At the r2SCAN+rVV10 level, antimonselite (Sb₂Se₃) shows a shear modulus of 10.1 GPa, a Young's modulus of 25.8 GPa, a Poisson ratio of 0.28, a density of 5.35 g/cm³, a hydrostatic bulk modulus of 15.1 GPa and a universal anisotropy index of 2.1. In the lab, Sb2Se3 (Pnma) shows a density of 5.81 g/cm³ (orthorhombic, 298 K) and a bulk modulus of 30 GPa (powder, pressure-volume equation of state).
At the r²SCAN level, Li3Np2PuSe6 (C2/m) shows an electron mass (normal to the bc plane) of 3.9 m_e, an electron mass (along c) of 10 m_e and an electron mass (along b) of 18 m_e.
At the r2SCAN+rVV10 level, Rb2TlAlAs2 (Ibam) shows an energy above hull of 73 meV/atom, a cohesive energy of 2.82 eV/atom, a density of 4.93 g/cm³ and a formation energy with spin-orbit coupling of -0.496 eV/atom.
At the r²SCAN level, MgCd2S3 (Cmc21) shows an electrons per atom (filled shells, Cd 4d) of 10, a band centre from the valence band top (filled shells, Cd 4d) of -7.26 eV, an electrons per atom (filled shells, S 3p) of 5.3 and a band centre from the valence band top (filled shells, S 3p) of -1.70 eV.
According to r²SCAN, hexagonal Y₃RuIn₃Ge₂ (P-62m) has a mean Bader charge (Y) of 1.63 e, a mean Bader charge (Ru) of -1.38 e, a mean Bader charge (In) of -0.09 e and a mean Bader charge (Ge) of -1.63 e.
According to r²SCAN, Y8P3NSe4 (R-3m) has an absorption of a small sphere in water (400 to 700 nm) of 12 μm²/μm³ and an absorption of a small sphere in water (700 to 1350 nm) of 21 μm²/μm³.
According to r²SCAN, CaMgAgSn2 (I-4m2) (remark: metallic, and in good metals electrons carry most of the heat) has a bulk over shear modulus of 2.22, a longitudinal sound speed of 3.91 km/s, a transverse sound speed of 2.07 km/s, a mean sound speed of 2.32 km/s, a Debye temperature of 235 K and a minimum lattice thermal conductivity of 0.52 W/(m K).
According to r²SCAN, tetragonal Fe₆Zn₂C (P4/mmm) has a colour CIELAB (L*) of 78, a colour CIELAB (a*) of 4, a colour CIELAB (b*) of 5 and a colour CIELAB (C*) of 6.
According to r2SCAN+U+rVV10, MnAl2I2Br6 (C2/m) has a largest spin moment within a sphere of 4.57 μB.
At the r²SCAN level, ZnInGa (F-43m) shows an electrons per atom (filled shells, Ga 4s) of 1.4, a band centre from the Fermi level (filled shells, Ga 4s) of -5.80 eV, an electrons per atom (filled shells, Ga 4p) of 2.3 and a band centre from the Fermi level (filled shells, Ga 4p) of -3.40 eV.
At the r²SCAN level, hexagonal VRuP (P-62m) shows an electrons per atom (filled shells, V 3d) of 3.9, a band centre from the Fermi level (filled shells, V 3d) of -1.85 eV, an electrons per atom (filled shells, Ru 4d) of 7.3, a band centre from the Fermi level (filled shells, Ru 4d) of -3.12 eV, an electrons per atom (filled shells, P 3p) of 3.6 and a band centre from the Fermi level (filled shells, P 3p) of -5.22 eV.
According to r²SCAN, tetragonal MgTaVO₆ (P4₂nm) has a nearest neighbours (V–O) of 1.85 Å, a nearest neighbours (Ta–O) of 1.94 Å and a nearest neighbours (Mg–O) of 2.05 Å.